Calculated properties

TaWN2 (space group Pmn21), (100) surface, 9.2 Å film / GGA-PBE / work function Φ 3.8 eV
Cr, (001)-oriented slab, about 10 Å thick, with Mn for the outermost Cr / GGA-PBE (remark: doubtful) / work function Φ 3.4 eV
WGeSi (space group I4mm), (110) surface, 18.4 Å film / GGA-PBEsol / work function Φ 4.4 eV
In (space group I4/mmm), (101) surface, 13.5 Å film / GGA-PBE / work function Φ 3.6 eV [lab value: In (I4/mmm): work function = 4.1 eV]
CoSi2, (110)-oriented slab, about 9 Å thick, with W for the outermost Si / GGA-PBEsol / work function Φ 5.1 eV
TiVO4 (space group Cmmm), (010) surface, 13.2 Å film / vdW-DF2 / work function Φ 5.8 eV
CdHgPCl (space group R3m), freestanding sheet, 3 layers / LDA (remark: doubtful: the k-mesh, or the interpolation on it, may be too coarse) / work function Φ 4.9 eV
MnFeNi2 (space group I-4m2), (100) surface, 7.1 Å film / GGA-PBE / work function Φ 4.3 eV
SnCuO2 (space group P4mm), freestanding sheet, 4 layers / LDA (remark: doubtful) / work function Φ 5.3 eV
ordered W0.25Mo0.75C (space group Imm2), (100) surface, 7.2 Å film / GGA-PBEsol / work function Φ 4.4 eV
SrCuFeO3 (space group Amm2), (010) surface, 3.9 Å film / GGA-PBEsol / work function Φ 4.0 eV
BaPtSi, (001)-oriented slab, about 10 Å thick (on the ordered crystal's own axes), with Ag for the outermost Pt / GGA-PBEsol / work function Φ 3.0 eV
NbFeCoSi (space group F-43m), (110) surface, 6.2 Å film / LDA / work function Φ 4.3 eV
Hf3C2N (space group I4/mmm), (001) surface, 13.7 Å film / AM05 / work function Φ 3.0 eV
PdCoO2 delafossite, (11-20) surface, 7.0 Å film / GGA-PBE / work function Φ 4.4 eV [lab value: PdCoO2 (R-3m): work function = 7.8 eV (single crystal, (0001) face, scanning tunnelling microscopy)]
Fe3Co2Al (space group P4/mmm), (110) surface, 5.9 Å film / GGA-PBEsol / work function Φ 4.8 eV